DFT results

| Crystal | Space group | Case | Functional | Remark | Result | experiment |
|---|---|---|---|---|---|---|
| YSc$_4$N$_5$ | I4/m, tetragonal | (100) facet, 3.6 Å thick film | DFT-HSE06 | - | CBM depth below vacuum 2.2 eV | - |
| LiAuH$_2$ | R-3m, rhombohedral | (11-20) facet, 11.0 Å thick film | rev-vdW-DF2 | doubtful: the k-points may have missed a band edge, or a crossing of bands | CBM depth below vacuum 4.1 eV | - |
| Ta$_2$NbWC$_4$ | R3m, rhombohedral | - | DFT-HSE06 | - | calculated band gap E$_g$ 0.0 eV | - |
| UB12 | Fm-3m | (001) surface, 11.1 Å film | DFT-r2SCAN | - | surface formation energy 4.1 J/m2 | - |
| Mg9Zr3Zn2Cu22 | P31m | far pair | DFT-HSE06 | - | DOS within ~0.4 eV of E$_F$ 0.335 states/eV per atom | - |
| Na2TcI6 | R-3 | - | rVV10 | - | mean atomic volume 34 Å3/atom | - |
| CaLaNi$_4$In$_2$ | Pmm2, orthorhombic | $\mathrm{V_{Ca}}$[0], 32-atom host supercell, chemical potentials taken from the elemental phases | DFT-PBEsol | - | ΔE$_f$ 2.7 eV | - |
| bismuth selenoiodide | Pnma, orthorhombic | (010) facet, 4.2 Å thick film | DFT (LDA) | - | CBM depth below vacuum 4.3 eV | BiSeI (Pnma): electron affinity = 4.1 eV (film, UPS ionisation energy minus the measured optical gap) |
| Sn3PtS4Se4 | Pm | - | r2SCAN+D3(BJ) | - | lattice parameter a 6.416 angstrom; b-axis length 3.714 angstrom; cell length c 11.95 angstrom | - |
| YScInN$_3$ | C2, monoclinic | - | DD-r2SCANH | - | calculated largest spacing between adjacent energy levels near the Fermi level 2.740 eV; calculated energy gap between occupied and unoccupied states 2.740 eV | - |
| Hf$_5$Te$_4$ | I4/m, tetragonal | $\mathrm{Mo_{Hf}}$ (12-fold site), 1 out of 15 | vdW-DF3-opt2 | doubtful: it includes the strain energy of another functional's geometry | substitutional energy 0.5 eV | - |
| MnFe$_8$ | I4/mmm, tetragonal | - | SOGGA | - | net magnetization 2.0 μB/atom | - |
| Hf8AlGaGe2B4 | Imm2 | - | PET-OMat-S (machine-learned potential) | - | Debye temperature from elastic constants 335.3 K | - |
| Hg$_2$Zn$_2$STe$_3$ | Cm, monoclinic | (010) facet, 10.8 Å thick film | DFT (LDA) | - | ionization potential 5.4 eV | - |
| FrPbCO$_3$F | P-6m2, hexagonal | (11-20) facet, 10.8 Å thick film | DFT-r2SCAN | - | CBM depth below vacuum 1.7 eV | - |
| TiPtS$_2$Se$_2$ | Pm, monoclinic | $\mathrm{Pt_{Se}}$[0] (next to 1 Pt and 2 Ti), 24 atoms per supercell | r2SCAN+rVV10 | - | mean outward NN displacement Δr around the defect -0.028 angstrom; maximum displacement of a host atom from its unrelaxed position 0.070 angstrom | - |
| gallium(I) tetrachloroaluminate | P2$_1$/c, monoclinic | (001) facet, 14.1 Å thick film | DFT-r2SCAN | - | ionization potential 7.5 eV | - |
| Pb$_5$S$_4$Se | I4/m, tetragonal | (001) facet, 11.9 Å thick film | DFT-HSE06 | - | CBM depth below vacuum 2.8 eV | - |
| palladium silicide | P31m, trigonal | $\mathrm{Fe_{Pd}}$ (11-fold site), 1 out of 18 | DFT-PBEsol | - | DOS within ~0.4 eV of E$_F$ 0.291 states/eV per atom; spin polarization near the Fermi level -27.87 %; total spin magnetic moment of the cell 2.377 Bohr magnetons; largest on-site spin moment 2.362 Bohr magnetons | - |
| MnIr$_3$Al$_2$ | P-3m1, trigonal | (10-10) facet, 3.7 Å thick film | DFT-HSE06 | - | net magnetization 0.8 μB/atom | - |
| Ba$_2$InTe$_4$ | P2$_1$/m, monoclinic | $\mathrm{In_{Te}}$[0] (site 2 of 3), 28-atom host supercell, chemical potentials taken from the elemental phases | DFT-HSE06 | doubtful: it includes the strain energy of another functional's geometry | ΔE$_f$ 2.0 eV | - |
| SrIn$_5$ | P6/mmm, hexagonal | (10-10) facet, 9.0 Å thick film | DFT-PBEsol | - | surface formation energy 0.7 J/m2 | - |
| TiNbNi$_2$Si$_4$ | P4mm, tetragonal | - | DFT-r2SCAN | - | DOS within ~0.4 eV of E$_F$ 0.630 states/eV per atom | - |
| RuFeIr$_6$ | P4/mmm, tetragonal | $\mathrm{Os_{Ru}}$, 1 out of 4 | DFT-PBEsol | - | DOS within ~0.4 eV of E$_F$ 0.989 states/eV per atom; total spin magnetic moment of the cell 0.000 Bohr magnetons; largest on-site spin moment 2.280 Bohr magnetons | - |
| TaRuCu | I4mm | Pt substituting for Ru, 1 in 9 | DFT-r2SCAN | - | lattice parameter a 3.243 angstrom; cell length c 8.297 angstrom; avg. dopant–NN distance (10 neighbors) 2.704 angstrom; lattice volume change on a per-atom basis 0.504 % | - |
| BaIr$_2$BAs | I4mm, tetragonal | - | DFT (LDA) | - | calculated band gap E$_g$ 0.0 eV | - |
| WAlSe$_4$ | C2/m, monoclinic | - | DFT-r2SCAN | - | mean bond length at the Al site for 5-fold coordination 2.476 angstrom | - |
| AuAgIn | P3m1, trigonal | $\mathrm{V_{Au}}$[0] (site 4 of 4), 48 atoms per supercell | DFT-PBEsol | doubtful | DOS within ~0.4 eV of E$_F$ 0.294 states/eV per atom | - |
| InGaSeTe | P3m1, trigonal | $\mathrm{In_{Ga}}$[0] (site 3 of 3), 36-atom host supercell, chemical potentials taken from the elemental phases | r2SCAN+D3(BJ) | - | ΔE$_f$ -0.3 eV | - |
| Zn$_2$PN$_3$ | Cmc2$_1$, orthorhombic | $\mathrm{As_{P}}$, 1 out of 6 | DFT-PBEsol | - | substitutional energy 2.8 eV | - |
| MnFe$_7$ | I4/mmm, tetragonal | (100) facet, 9.9 Å thick film | DFT-PBEsol | - | E$_{vac}$ − E$_F$ 5.0 eV | - |
| iridium pernitride | P2$_1$/c, monoclinic | $\mathrm{Sb_{Ir}}$, 1 out of 16 | DD-r2SCANH | - | calculated largest spacing between adjacent energy levels near the Fermi level 0.540 eV; calculated energy gap between occupied and unoccupied states 0.540 eV | - |